* L12 CuAu3: PET-OMat-S (machine-learned potential) (remark: without LO-TO splitting) top zone-centre optical mode 152 cm^-1
* PbTi2ZrS6 [P4/mmm]: SevenNet-0 (machine-learned potential) (remark: doubtful: it relaxed to a cell whose proportions differ from the given one's by over 8%; without LO-TO splitting) top zone-centre optical mode 431 cm^-1
* InS (indium(II) sulfide) [No. 194]: PBE+D3(BJ) (remark: without LO-TO splitting) top zone-centre optical mode 288 cm^-1; vs observed: InS (Pnnm): highest zone-centre phonon 317.6 cm⁻¹ (single crystal, 300 K, Raman scattering)
* Sc2InAlO6 [No. 146]: DFT-PBEsol (remark: without LO-TO splitting) top zone-centre optical mode 644 cm^-1
* Sb2SSeTe [R3m], +1.5% biaxial strain in the (0001) plane: PBE+D3(BJ) (remark: without LO-TO splitting) top zone-centre optical mode 221 cm^-1
* GaAlP2 [No. 156]: revPBE (remark: without LO-TO splitting) top zone-centre optical mode 418 cm^-1
* Mg5ZnO6 [P2/m], +1.5% shear strain between [001] and [100]: DFT-PBE (remark: without LO-TO splitting) top zone-centre optical mode 614 cm^-1
* Co2Pt5NiSi8 [No. 8]: MACE-MPA-0 (machine-learned potential) (remark: without LO-TO splitting) top zone-centre optical mode 400 cm^-1
* LiTl2InF6 [Fm-3m], -1% uniaxial strain along [001]: DFT-PBE (remark: without LO-TO splitting) top zone-centre optical mode 452 cm^-1
* Au4InP [F-43m]: MACE-MPA-0 (machine-learned potential) (remark: without LO-TO splitting) top zone-centre optical mode 197 cm^-1
* wurtzite SnC [P63mc]: DFT-PBE (remark: without LO-TO splitting) top zone-centre optical mode 615 cm^-1
* NaScZn4P4 [P2/m]: PET-OMat-S (machine-learned potential) (remark: without LO-TO splitting) top zone-centre optical mode 330 cm^-1